First-principles data

At the GGA-PBEsol level, PbCdS2 [Cm] shows a V/N of 28 Å^3/atom.
According to GGA-PBE, hexagonal ordered Co2Ge0.5Si0.5 [P-6m2, hexagonal] has a V/N of 11 Å^3/atom.
According to SevenNet-l3i5 (machine-learned potential), rhombohedral Nb3V3As2 [R32, rhombohedral] (ε_[11-20] = -0.8%, uniaxial) has a V/N of 15 Å^3/atom.
According to DFT-LDA, hexagonal ZnSnSeTe [P-6m2, hexagonal] has a V/N of 31 Å^3/atom.
According to DFT-LDA, Zn5Sn [R32] has an electronic density of states near the Fermi level (within about 0.2 eV) of 0.233 states/eV per atom.
According to GGA-PBE, an ultrathin sheet of ordered W0.5Mo0.5Te2 (-0.8% equibiaxial in-plane strain) has an energy relative to the unstrained structure of 1.755 meV/atom and a mean in-plane stress (σxx + σyy)/2 (negative in compression) of -0.861 N/m.
At the r2SCAN+D3(BJ) level, tetragonal Na3V6N11 [P4bm, tetragonal] (+1.2% (100) biaxial strain) shows a calculated lowest direct band-gap energy E_dir of 1.393 eV.
According to r2SCAN meta-GGA, Ba3Si6N2O12 [P-3] (+2% uniaxial strain along [1-100], other dimensions held) has a me* of 0.50 mₑ.
At the r2SCAN+rVV10 level, VSSe [P-6m2] shows a magnetization M of 0.3 μB per atom.
At the PET-OMAD-S (machine-learned potential) level, monoclinic ZrNb7N8 [C2/m, monoclinic] shows a ΔHf of -1.3 eV/atom.
According to revTPSS, monoclinic Au7In3 [C2, monoclinic] has a V/N of 18 Å^3/atom. When Au7In3 (P-3) is measured, the volume is 18.32 Å³/atom (diffraction).
At the r2SCAN meta-GGA level, CdSbS2Br [C2/m] (+1.5% uniaxial strain along [100]) (remark: without LO-TO splitting) shows a highest phonon wavenumber at q = 0 (without LO–TO splitting) of 327 cm⁻¹.
According to rev-vdW-DF2, Sn2S3O12 [R-3] (-1% biaxial strain in the (0001) plane) has a lattice parameter a of 8.428 angstrom, a lattice parameter c of 23.46 angstrom, a calculated density of 3.628 g/cm3, a ⟨dNN⟩ of 1.571 angstrom, a shortest S–neighbor distance in the first coordination shell of 1.453 angstrom and a longest S–X distance (X = first-shell neighbor) of 1.529 angstrom.
According to GGA-PBEsol, rock salt potassium fluoride has a V/N of 19 Å^3/atom. Measurements on KF (Fm-3m) find a volume of 19.11 Å³/atom (diffraction).
At the GGA-PBEsol level, cubic Li2PdGa [F-43m, cubic] shows an electronic density of states near the Fermi level (within about 0.2 eV) of 0.359 states/eV per atom and an average vF of 8.588 10⁵ m/s.
According to GGA-PBEsol, InAlO3 [C2/m] (on the lattice of InGaO3) has a ⟨dNN⟩ of 1.958 angstrom and an average of the 6 shortest interatomic distances from the Al site of 2.006 angstrom.
At the PET-OMAD-S (machine-learned potential) level, tetragonal Li4AsI [I4/mmm, tetragonal] shows a Hill-averaged shear modulus GH of 12.57 GPa, a Young's modulus (Voigt–Reuss–Hill average) of 32.21 GPa, a single-crystal elastic constant C11 of 38.56 GPa, a single-crystal elastic constant C12 of 16.25 GPa, a single-crystal elastic constant C13 of 8.87 GPa and a single-crystal elastic constant C33 of 82.33 GPa.
At the GGA-PBEsol level, rhombohedral Mg2Ni3Ga [R-3m, rhombohedral] (ε_[1-100] = +3%, uniaxial) shows a calculated band-gap energy of 0.0 eV.
According to GGA-PBE, trigonal Ga2SbB3N6 [P3m1, trigonal] has a ΔHf of -0.1 eV/atom.
At the Tersoff (force field) level, 2H-Si0.5Ge0.5 (ε_[11-20] = +2.4%, uniaxial) shows a V/N of 22 Å^3/atom.
According to GGA-PBE, an ultrathin sheet of Bi2InSbTe6 (+2% equibiaxial in-plane strain) has a ⟨dNN⟩ of 3.035 angstrom, a thickness t measured between outermost atomic centres of 7.293 angstrom, a shortest Bi–neighbor distance in the first coordination shell of 3.049 angstrom and a longest Bi–X distance (X = first-shell neighbor) of 3.312 angstrom.
At the GGA-PBEsol level, an ultrathin sheet of PbHgSe2 (+1.5% equibiaxial in-plane strain) (remark: without LO-TO splitting) shows a highest phonon wavenumber at q = 0 (without LO–TO splitting) of 159 cm⁻¹.
According to RPBE, orthorhombic ordered In0.75Al0.25As [Pmm2, orthorhombic] has a V/N of 29 Å^3/atom.
According to PBE0@PBE, Si2N2O [Cmc21] (+2.4% uniaxial strain along [010], other dimensions held) has a calculated band-gap energy of 7.0 eV.